With LDA, we obtain for the (1 0 0) face of D022 vanadium trialuminide [I4/mmm, tetragonal] (7.5 Å film) (remark: doubtful) a work function of 4.61 eV.

With r²SCAN, we obtain for the Sb(Ge) defect in a sheet of germanium telluride (12.5% Sb) a work function of 3.63 eV.

With r2SCAN+rVV10, we obtain for the (10-10) face of nickel monoaluminide [R-3m, rhombohedral] (7.1 Å film) a work function of 4.45 eV. In the lab, NiAl (Pm-3m) shows a work function of 4.8 eV (single crystal, (110) face).

With rSCAN, we obtain for the P(S) defect (1-fold site) in a sheet of As2SSe2 (25% P) (remark: doubtful) a work function of 5.13 eV.

Calculations on a (001) film of NaTl (about 8 Å thick, with Ag for the outermost Na) with revPBE+D3(BJ) yield a work function of 3.68 eV.

Calculations on the (11-20) face of vanadium molybdenum nitride VMoN2 [P63/mmc, hexagonal] (6.9 Å film) with GGA-PBE yield a work function of 3.85 eV.

With GGA-PBE, we obtain for the (100) surface of LaAuAl3 [I4mm] (8.8 Å film) a work function of 4.02 eV.

With PBE+D3, we obtain for a (110)-oriented slab of calcium (about 14 Å thick, with Ba for the outermost Ca) a work function of 2.14 eV.

Calculations on the (1 0 0) face of intermetallic Pt3Au2Cu [C2/m, monoclinic] (12.7 Å film) with GGA-PBEsol yield a work function of 5.38 eV.

With GGA-PBEsol, we obtain for the (11-20) surface of MnSiSb2 [P3m1] (4.0 Å film) a work function of 4.65 eV.

Calculations on the (1 1 0) face of β-brass (CuZn) [Pm-3m, cubic] (18.8 Å film) with revPBE+D3(BJ) yield a work function of 4.46 eV.

Calculations on a freestanding sheet of molybdenum rhenium selenide MoReSe4 [Cm, monoclinic] (1 layer) with rev-vdW-DF2 yield a work function of 4.60 eV.